Calculated properties

gamma-MnO2 [C2/m] / MS0 (remark: not the ground state) / largest local magnetic moment (spin contribution): 2.736 μ_B [measured: MnO2 (P42/mnm): ordered moment = 2.34 μB (for Mn)]
FeIn2O4 [I41/amd] / HSE06 hybrid DFT / largest local magnetic moment (spin contribution): 3.529 μ_B
K2NaMnCl6 [I4/m] / SOGGA11 / largest local magnetic moment (spin contribution): 3.648 μ_B
K4H2ClBr [P2/m], neutral F interstitial, 32-atom cell / r2SCAN+D3(BJ)-ATM (remark: doubtful: the result may have an error that comes from the set-up or the analysis) / largest local magnetic moment (spin contribution): 0.023 μ_B
stannite Cu2CdSnS4 [I-42m], Pt replacing Cd, 1 in 4 / DFT-LDA / largest local magnetic moment (spin contribution): 0.002 μ_B
Mg2MnO3 [Immm] / r2SCAN meta-GGA / largest local magnetic moment (spin contribution): 4.303 μ_B
CuSiO3 [Pmma] / PBEsol+SOC (remark: not the ground state) / largest local magnetic moment (spin contribution): 0.635 μ_B / largest absolute orbital contribution to an atom's magnetic moment: 0.064 μ_B
BaFeTeO6 [P312] / HISS (remark: doubtful: the run may have ended in a false, metastable or unconverged electronic or spin state) / largest local magnetic moment (spin contribution): 2.098 μ_B
La3Cu2BiO8 [P4mm] / HSE06 hybrid DFT (remark: doubtful: a missing or small moment may come from starting with too little spin, or none) / largest local magnetic moment (spin contribution): 0.000 μ_B
BeHg2Te3 [P3m1], neutral Hg vacancy (site 1 of 4), 36-atom cell / r2SCAN+rVV10 / largest local magnetic moment (spin contribution): 0.000 μ_B
Cu3FeS4 [I-42m] / HSE06 hybrid DFT / largest local magnetic moment (spin contribution): 3.714 μ_B
γ-InSe [R3m], Ni replacing In (site 2 of 2), 1 in 14 / PBEsol+SOC / largest local magnetic moment (spin contribution): 0.627 μ_B / largest absolute orbital contribution to an atom's magnetic moment: 0.171 μ_B